When Li$_{2}$NbBiO$_{6}$ (space group R3) is calculated with WC, the computed width of the largest electronic gap close to E$_{F}$ is 2.197 eV and the computed HOMO-LUMO gap is 1.430 eV.

When ZrSnS$_{3}$Se (space group P3m1) is calculated with B3LYP, the computed width of the largest electronic gap close to E$_{F}$ is 1.706 eV and the computed HOMO-LUMO gap is 1.706 eV.

When GaAlN$_{2}$ (space group Pm) is calculated with HSE06@PBE, the computed width of the largest electronic gap close to E$_{F}$ is 4.296 eV and the computed HOMO-LUMO gap is 4.296 eV.

When substitutional antimony on the niobium site (Sb$_\text{Nb}$) in copper niobium selenide (space group P$\bar{4}$2m) (-3% biaxial strain in the (001) plane (indexed on the ordered cell), 1 in 4) is calculated with HSE06, the computed width of the largest electronic gap close to E$_{F}$ is 1.111 eV and the computed HOMO-LUMO gap is 0.855 eV. Measurements on undoped Cu3NbSe4 (P-43m) find a band gap of 2.14 eV (powder, optical absorption).

We ran HSE06@PBE on substitutional hafnium on the zirconium site (Hf$_\text{Zr}$) in zirconium(IV) oxide (space group P4$_{2}$/nmc) (1-in-8 replacement) and found that its computed width of the largest electronic gap close to E$_{F}$ is 6.131 eV and its computed HOMO-LUMO gap is 6.131 eV. In the lab, undoped ZrO2 (tetragonal, P42/nmc) shows a band gap of 5.8 eV.

We ran HSE06 on substitutional gallium on the germanium site (Ga$_\text{Ge}$) (4-fold site) in SnGe$_{4}$SiN$_{8}$ (space group C2/m) (1-in-8 replacement) and found that its computed width of the largest electronic gap close to E$_{F}$ is 2.490 eV and its computed HOMO-LUMO gap is 0.000 eV.

We ran HSE06 on Ga$_{2}$AlN$_{3}$ (space group P3m1) and found that its computed width of the largest electronic gap close to E$_{F}$ is 3.468 eV and its computed HOMO-LUMO gap is 3.468 eV. Experiment gives Ga2AlN3 (alloy, P63mc) a band gap of 4.09 eV (film, photoluminescence peak).

When a neutral zinc vacancy defect (Vac$_\text{Zn}$) (site 2 of 4) in MgZn$_{7}$O$_{8}$ (space group Amm2) (supercell of 32 atoms) is calculated with HSEsol, the computed width of the largest electronic gap close to E$_{F}$ is 1.332 eV, the computed HOMO-LUMO gap is 0.221 eV, the net magnetic moment of the simulation cell (spin only) is 2 μB and the largest single-site spin moment (m$_{max}$) is 0.430 μB.

We ran PBE+D3(BJ) on substitutional barium on the rubidium site (Ba$_\text{Rb}$) in rubidium chloride (space group R$\bar{3}$m) (12.5% Ba-doped, under +1% (111) epitaxial strain) (remark: doubtful: the moment doesn't fit the electron count, so bands are partly filled on this k-mesh) and found that its computed width of the largest electronic gap close to E$_{F}$ is 4.560 eV and its computed HOMO-LUMO gap is 0.000 eV. As measured, undoped RbCl (NaCl type, Fm-3m) has a band gap of 8.2 eV.

When an ultrathin sheet of Ga$_{4}$Se$_{3}$S is calculated with HSE06, the computed width of the largest electronic gap close to E$_{F}$ is 3.066 eV and the computed HOMO-LUMO gap is 3.066 eV.

We ran HSE06 on Ga$_{2}$SeS (space group P3m1) and found that its computed width of the largest electronic gap close to E$_{F}$ is 2.026 eV and its computed HOMO-LUMO gap is 2.026 eV.

When KZnP (space group P6$_{3}$/mmc) (ε$_{biaxial}$ = -1%, strain plane (0001)) is calculated with HSE06@PBE, the computed width of the largest electronic gap close to E$_{F}$ is 1.641 eV and the computed HOMO-LUMO gap is 1.641 eV.

When sulvanite-type copper tantalum sulfide is calculated with HSE06, the computed width of the largest electronic gap close to E$_{F}$ is 2.985 eV and the computed HOMO-LUMO gap is 2.985 eV. In the lab, Cu3TaS4 (P-43m) shows a band gap of 2.75 eV (powder, optical measurement).

When the neutral copper interstitial (Cu$_\text{i}$) in InGa$_{2}$Al$_{3}$As$_{6}$ (space group Pm) (supercell of 24 atoms) is calculated with PBEsol, the computed width of the largest electronic gap close to E$_{F}$ is 0.523 eV and the computed HOMO-LUMO gap is 0.000 eV.

When a neutral sodium vacancy defect (Vac$_\text{Na}$) in Na$_{2}$ClBr (space group R$\bar{3}$m) (supercell of 28 atoms) is calculated with HSE06, the computed width of the largest electronic gap close to E$_{F}$ is 5.706 eV, the computed HOMO-LUMO gap is 0.000 eV, the net magnetic moment of the simulation cell (spin only) is 1 μB and the largest single-site spin moment (m$_{max}$) is 0.190 μB.

We ran PBEsol on a neutral Ge vacancy in GeSiN2O (space group Cm) (30-atom cell) and found that its computed width of the largest electronic gap close to E$_{F}$ is 2.717 eV and its computed HOMO-LUMO gap is 0.101 eV.